DFT results

Crystal & Space group & Case & Method & Volume per atom [Å3/atom] & lab value \\
\hline
tetragonal Ba2Sr2Tl intermetallic & I4/mmm, no. 139 & - & DFT (PBEsol) & 47.6 & - \\
2H-WS2 & - & - & optB86b-vdW & 18.1 & volume = 17.68 Å³/atom (diffraction) \\
tetragonal Th2COCl2 & P-4m2, no. 115 & - & r2SCAN+rVV10 & 19.6 & - \\
monoclinic Rb4Hg3Sn3F18 (rubidium mercury tin fluoride) & C2/m, no. 12 & - & r2SCAN+rVV10 & 17.1 & - \\
orthorhombic SrBeO2 (strontium beryllium oxide) & Cmce, no. 64 & - & DFT (r2SCAN) & 11.4 & - \\
tetragonal Cu2HgI4 (copper mercury iodide) & I-4, no. 82 & - & hybrid DFT (HSE06) & 34.5 & Cu2HgI4 (I-42m): volume = 32.45 Å³/atom (diffraction) \\
hexagonal LiPbP (lithium lead phosphide) & P6_3/mmc, no. 194 & - & r2SCAN+rVV10 & 20.6 & - \\
tetragonal LiGaPo2 & I-42d, no. 122 & - & r2SCAN+rVV10 & 32.4 & - \\
NaYTe2 & R-3m & - & DFT (r2SCAN) & 31.8 & - \\
tetragonal SrAg2Sn2 intermetallic & I4/mmm, no. 139 & - & DFT (r2SCAN) & 25.7 & volume = 25.58 Å³/atom (diffraction) \\
hexagonal KBa4Nb3S12 (potassium barium niobium sulfide) & P6_3, no. 173 & - & DFT (r2SCAN) & 32.6 & - \\
tetragonal Li7Ag2As3 (lithium silver arsenide) & I-4m2, no. 119 & - & hybrid DFT (HSE06) & 15.1 & - \\
orthorhombic Y5AlGe2 (yttrium aluminum germanide) & Ama2, no. 40 & - & DFT (r2SCAN) & 26.1 & - \\
trigonal Ca4Al4Si4H3 & P3m1, no. 156 & - & DFT (PBEsol) & 17.5 & - \\
orthorhombic InHfF7 (indium hafnium fluoride) & Amm2, no. 38 & - & DFT (r2SCAN) & 16.1 & - \\
rhombohedral ordered Rb0.5Na0.5IO3 & R3, no. 146 & - & DFT (r2SCAN) & 17.7 & - \\
orthorhombic NH4BF4 & Pnma, no. 62 & - & DFT (r2SCAN) & 8.8 & volume = 9.42 Å³/atom (140 K, diffraction) \\
CaLuAgS3 & C2/m & - & DFT (PBEsol) & 20.6 & - \\
hexagonal Co2AsTe2 & P6_3/mmc, no. 194 & - & r2SCAN+rVV10 & 18.9 & - \\
TlPb2Te2Br & Immm & - & DFT (r2SCAN) & 36.1 & - \\
Ni3Si7P10 & P1 & no spin & DFT (r2SCAN) & 17.2 & - \\
orthorhombic NaBiMgO4 (sodium bismuth magnesium oxide) & Imma, no. 74 & - & DFT (r2SCAN) & 13.4 & - \\
triclinic Hg3HfCl6 (mercury hafnium chloride) & P-1, no. 2 & - & HSE06+D3 & 26.2 & - \\
MgBe2B2 & P-3m1 & - & DFT (r2SCAN) & 10.5 & - \\